Calculated properties

| compound | symmetry | method | volume [Å³/atom] | experiment |
|---|---|---|---|---|
| molybdenum diselenide (MoSe2) | R3m, no. 160 | HSE06+D3 | 18.8 | - |
| Cu3AlSe4 | I-42m | r2SCAN meta-GGA | 20.9 | - |
| PTeO5 | Pnma | r2SCAN meta-GGA | 13.0 | - |
| AgCu2PS4 | Pmn21 | HSE06 hybrid DFT | 18.9 | - |
| olivine-type Mg2S4Sn | - | HSE06 hybrid DFT | 21.8 | - |
| CsLaZnTe3 | Cmcm | r2SCAN meta-GGA | 39.7 | volume = 37.97 Å³/atom (153 K, diffraction) |
| B4TcV3 | Pmm2, no. 25 | r2SCAN meta-GGA | 9.2 | - |
| P2Se6Sn | R3, no. 146 | r²SCAN+rVV10 | 26.0 | - |
| dinickel silicide (Ni2Si) | I4/mmm, no. 139 | r2SCAN meta-GGA | 12.2 | Ni2Si (P63/mmc): volume = 10.51 Å³/atom (diffraction) |
| La3N6V2 | I4/mmm, no. 139 | r2SCAN meta-GGA | 13.8 | volume = 14.01 Å³/atom (diffraction) |
| Nb8RhSi2Sb4 | I-42m | r2SCAN meta-GGA | 18.1 | - |
| Au2BaO4 | I41/a, no. 88 | r2SCAN meta-GGA | 15.4 | volume = 15.14 Å³/atom (diffraction) |
| Al3NiZr2 | R-3m, no. 166 | r2SCAN meta-GGA | 16.6 | - |
| PbAl4O8 | C2/m | HSE06 hybrid DFT | 10.9 | - |
| As2Pd2Sr | I4/mmm, no. 139 | DFT (PBEsol) | 19.4 | - |
| hafnium monosulfide (HfS) | P4/nmm, no. 129 | r2SCAN meta-GGA | 17.5 | - |
| AgCoLa2 | P21/m, no. 11 | r²SCAN+rVV10 | 25.3 | - |
| BaTeO4 | Pbcn | r2SCAN meta-GGA | 17.2 | BaTeO4 (P21/c): volume = 16.71 Å³/atom (295 K, diffraction) |
| Al3MgNi | P4/mmm, no. 123 | r2SCAN meta-GGA | 15.2 | - |
| Hf3N2Ta | Cmcm, no. 63 | r2SCAN meta-GGA | 14.8 | - |
| Cl10MgO6P4 | P-1, no. 2 | r²SCAN+rVV10 | 22.2 | volume = 23.18 Å³/atom (diffraction) |
| NRe2 | P63/mmc, no. 194 | r2SCAN meta-GGA | 11.4 | - |
| Co2O7Y2 | Fd-3m, no. 227 | r2SCAN meta-GGA | 10.8 | - |
| CuF4Pd | P21/c, no. 14 | r2SCAN meta-GGA | 13.1 | - |
| InPd5Se | P4/mmm, no. 123 | r²SCAN+rVV10 | 16.3 | - |
| Mo2W | Fmmm, no. 69 | r2SCAN meta-GGA | 15.7 | - |
| Rb2GeF6 | P63mc | r²SCAN+rVV10 | 15.7 | volume = 16.35 Å³/atom (diffraction) |
| Er3GaTe2 | Immm, no. 71 | r²SCAN+rVV10 | 27.1 | - |
| LuO3Tl | P63cm, no. 185 | HSE06 hybrid DFT | 14.3 | - |
| Co8N | Fm-3m | r2SCAN meta-GGA | 10.2 | - |
| Pr3Nd2N4 | P-3m1 | rev-vdW-DF2 | 19.6 | - |
| Li2Se3Sn | Cmc21, no. 36 | r²SCAN+rVV10 | 25.2 | Li2Se3Sn (Cc): volume = 25.08 Å³/atom (173 K, diffraction) |